Computed values

r2SCAN+U run on HfTi3O5 [Pm, #6] finished: volumetric mass density = 6.77 g/cc, energy relative to competing phases = 136 meV per atom
r2SCAN+DMFT at 600 K with a fixed double counting run on Co8NiGe [Cmmm, #65], double counting: fixed, bands: r2scan, kelvin: 600 finished: DMFT magnetic-ion character of the band-edge states (lesser of the two edge values, 0 if there is no gap or a broad band defines it) = 0.00 %
r2SCAN run on L12 TaCo3 [Pm-3m] finished: calculated band-gap energy = 0.00 eV
r2SCAN run on BaLaSn2N3 [C2/m, #12] finished: volumetric mass density = 5.95 g/cc, energy relative to competing phases = 94 meV per atom, cohesive energy of the solid = 4.49 eV atom⁻¹
r2SCAN run on CaNdNi6 [R-3m, #166] (remark: 4f moments left out; the magnetic order is undecided) finished: largest atom-resolved magnetic moment = 0.39 Bohr magnetons, magnetisation μ_0M = 0.15 T, magnitude of the spin polarisation P at the Fermi energy = 39 %, ferromagnetic stabilization energy relative to the lowest competing magnetic order = 0.0 meV per magnetic atom
r2SCAN run on CeReRuB6 [Imm2, #44] finished: volumetric mass density = 9.00 g/cc, energy relative to competing phases = 78 meV per atom, cohesive energy of the solid = 6.60 eV atom⁻¹, N(E_F) = 0.43 per eV per atom
r2SCAN run on ZnGaAlAs2Se [Pmn2_1, #31], (010) slab finished: γ_surf = 0.36 J/m^2
r2SCAN run on LiBeP [P6_3/mmc, #194] finished: volumetric mass density = 1.84 g/cc, energy relative to competing phases = 31 meV per atom, cohesive energy of the solid = 3.56 eV atom⁻¹; vs expt.: LiBeP (anti-PbFCl type, P4/nmm): density 1.98 g/cm³
r2SCAN run on B3C3N2 [P-4m2, #115] finished: volumetric mass density = 3.33 g/cc, energy relative to competing phases = 190 meV per atom, cohesive energy of the solid = 6.89 eV atom⁻¹, N(E_F) = 0.07 per eV per atom
r2SCAN+rVV10 run on potassium trivanadate [P2_1/m, #11] finished: E_form = -2.56 eV atom⁻¹
r2SCAN run on Ag3RhHfO5 [P-31m, #162] finished: net magnetic moment μ = 0.00 μ_B/atom
r2SCAN+U run on AgMn3F8 [P-1, #2] finished: net magnetic moment μ = 0.00 μ_B/atom
r2SCAN+rVV10 run on Au2CSe [P-1, #2] finished: V/N = 18.1 Å³/atom
r2SCAN run on Rb3IrO4 [I4/mmm] finished: volumetric mass density = 5.37 g/cc, energy relative to competing phases = -51 meV per atom, cohesive energy of the solid = 3.95 eV atom⁻¹
PET-MAD, harmonic, on a structure that the potential relaxed and DFT didn't run on CuHfVO5 [Pnma, #62] finished: minimum optical mode frequency at Γ from a machine-learning force field (MLFF, imaginary modes negative) = -73 1/cm, highest Γ-point phonon frequency without LO-TO splitting (machine-learning potential) = 879 1/cm, MLIP-predicted frequency of the softest cell-doubling mode (negative for an unstable mode) = -70 1/cm, wavenumber of the largest imaginary mode from a machine-learned force field (written as negative, 0 if absent) = -73 1/cm, highest phonon frequency from a machine-learned interatomic potential = 905 1/cm
HSEsol run on (NO2)Zr4(NO3)(PO4)(SO4)F11 [P1, #1] finished: calculated minimum direct band gap = 4.41 eV, calculated band gap including spin-orbit coupling = 4.40 eV, volumetric mass density = 2.25 g/cc, energy relative to competing phases = 68 meV per atom
PBEsol run on Ti7Mn8Ga [Pm-3m, #221] finished: E_form = -0.22 eV atom⁻¹
HSE06, with r2SCAN's spin-orbit correction run on orthorhombic AIS finished: calculated bandgap of the PV cell absorber = 1.65 eV; vs expt.: band gap 2.01 eV (10 K, photoluminescence)
r2SCAN run on Li10Rh2H7 [P-3m1] (remark: the crystal is unstable) finished: ΔE for H2 release = 1.74 eV per molecule
r2SCAN run on Mn4Al3Si5 [P4mm] finished: V/N = 13.8 Å³/atom
r2SCAN+DMFT on the frontier bands at 600 K, paramagnetic run on cubic SrVO3 [Pm-3m] finished: PM-phase bandgap E_g with the frontier bands treated in DMFT = 0.0 eV, single-axis long-lived local moment of the paramagnetic phase with the frontier bands treated in DMFT = 0.3 Bohr magnetons
r2SCAN run on SrZnAl2S5 [P2_1/c, #14] finished: calculated minimum direct band gap = 3.77 eV
HSE06 run on RbTlI2Br2 [Pnna, #52] finished: calculated band-gap energy = 2.58 eV
r2SCAN+rVV10 run on MgZr2SnO6 [Pc, #7] finished: E_form = -3.11 eV atom⁻¹